{"formula": "rock-salt NiO", "experimental value": "shear modulus 90.8 GPa (at 298 K, from the elastic constants), Young's modulus 231.9 GPa (single crystal, 298 K)", "xc": "r²SCAN+U", "modulus of elasticity in shear [GPa]": 108, "Young's modulus (Y) [GPa]": 277}
{"formula": "BeGeN2", "sg": "No. 33", "xc": "r²SCAN", "modulus of elasticity in shear [GPa]": 157, "Young's modulus (Y) [GPa]": 377}
{"formula": "CaClO2Sb", "sg": "No. 11", "xc": "r²SCAN+rVV10", "modulus of elasticity in shear [GPa]": 24, "Young's modulus (Y) [GPa]": 62}
{"formula": "delafossite AgScO2", "sg": "R-3m", "xc": "r²SCAN+rVV10", "modulus of elasticity in shear [GPa]": 38, "Young's modulus (Y) [GPa]": 106}